DFT results

trigonal Sr3SSe2 (11-20) [P-3m1, No. 164], 10.8 Å thick film
functional: vdW-DF3-opt1
EA: 2.56 eV

pyrochlore indium disilicate, Mo incorporated on the Si sublattice, on 1 of 8 sublattice sites
functional: SCAN+rVV10
calculated E_LUMO − E_HOMO: 0.419 eV

cubic KNaMnH6 [F-43m, No. 216]
functional: DFT-LDA
ω_max(Γ) of the simulation cell: 1742 cm⁻¹
maximum site-projected spin moment: 2.942 Bohr magnetons

Cu2GeSeTe2 [Cm], Mg substituting for Cu, 1 in 12
functional: r2SCAN meta-GGA
cell parameter a: 7.124 angstrom
unit-cell edge length b: 12.46 angstrom
unit-cell edge length c: 6.907 angstrom
⟨d⟩ from the doped site to its 4 NNs: 2.727 angstrom
ΔV/V (per-atom volumes): 2.023 %

tetragonal LaCuZnGa2 (100) [I-4m2, No. 119], 4.3 Å thick film
functional: HSE06 hybrid DFT
remark: doubtful: it includes the strain energy of another functional's geometry
surface formation energy: 1.29 J/m^2

sillimanite (Al2SiO5), C incorporated on the O sublattice (next to 1 Al and 1 Si), on 1 of 20 sublattice sites
functional: r2SCAN meta-GGA
calculated largest spacing between adjacent energy levels near the Fermi level: 2.275 eV
calculated E_LUMO − E_HOMO: 2.275 eV
experimental value: undoped Al2SiO5 (Pnma): band gap 9.1 eV (single crystal, XPS valence edge plus core-level electron energy loss onset)

trigonal Ga3AlNP3 [P3m1, No. 156], neutral Al on the Ga site (next to 3 N and 1 P), calculated in a cell of 32 atoms
functional: HSE06 hybrid DFT
calculated largest spacing between adjacent energy levels near the Fermi level: 0.444 eV
calculated E_LUMO − E_HOMO: 0.444 eV

monoclinic RbMgAuTe2 [C2/m, No. 12], neutral Rb on the Au site, calculated in a cell of 30 atoms
functional: r2SCAN meta-GGA
avg. 1NN radial relaxation around the defect (+ outward, − inward): 0.740 angstrom
maximum change in position of a host atom: 0.831 angstrom

In5PAsSb3 [Imm2], (010) surface, 8.9 Å film
functional: r2SCAN meta-GGA
surface formation energy: 0.47 J/m^2

orthorhombic MgCd2Hg2Te5 [Imm2, No. 44]
functional: HSE06 hybrid DFT
average volume per atom: 35.0 Å3/atom

tetragonal LaPd4Sn2 [P42/mnm, No. 136]
functional: r2SCAN meta-GGA
remark: doubtful: it includes the strain energy of another functional's geometry
ΔEf: -0.68 eV per atom

K2RuCl4Br2 [I4/mmm], (101) surface, 11.4 Å film
functional: r²SCAN+D3(BJ)-ATM
ionization potential: 5.81 eV

Ga2Al2PSb3 [Cm]
functional: r2SCAN meta-GGA
ΔEf: -0.29 eV per atom

LuHCl [R-3m]
functional: optPBE-vdW
ΔEf: -1.47 eV per atom

orthorhombic lanthanum titanium trioxide [Pnma, No. 62], Pt incorporated on the Ti sublattice, on 1 of 8 sublattice sites
functional: r2SCAN meta-GGA
density of states within about 0.4 eV of the Fermi energy: 0.415 states/eV per atom

tetragonal In3Al2P5 [I-4m2, No. 119]
functional: RS-DDH
calculated VBM–CBM gap: 2.00 eV
experimental value: In3Al2P5 (alloy, P63mc): band gap 2.23 eV (nanostructure, 300 K, photoluminescence)